Simulation summary

We ran DFT (PBE) on rhombohedral B1 In1 P1 Sb1 (R3m, no. 160) (remark: without LO-TO splitting) and found that its highest phonon wavenumber at q = 0 (without LO–TO splitting) is 663 cm-1. We ran SevenNet-0 (machine-learned potential) on orthorhombic Ge1 O8 Sn1 Zr2 (Pmm2, no. 25) (remark: without LO-TO splitting) and found that its highest phonon wavenumber at q = 0 (without LO–TO splitting) is 692 cm-1. We ran DFT (PBE) on rock-salt ScN (+1% (001) biaxial strain) (remark: without LO-TO splitting) and found that its highest phonon wavenumber at q = 0 (without LO–TO splitting) is 302 cm-1. In the lab, ScN (Fm-3m) shows a highest zone-centre phonon of 340.7 cm⁻¹ (film, spectroscopic ellipsometry). We ran DFT (PBE) on zinc-blende SiGe (F$\bar{4}$3m, no. 216) (under 4 GPa pressure) (remark: without LO-TO splitting) and found that its highest phonon wavenumber at q = 0 (without LO–TO splitting) is 416 cm-1. In the lab, Si0.5Ge0.5 (diamond-type random alloy, Fd-3m) shows a highest zone-centre phonon of 490 cm⁻¹ (film, 300 K, Raman scattering).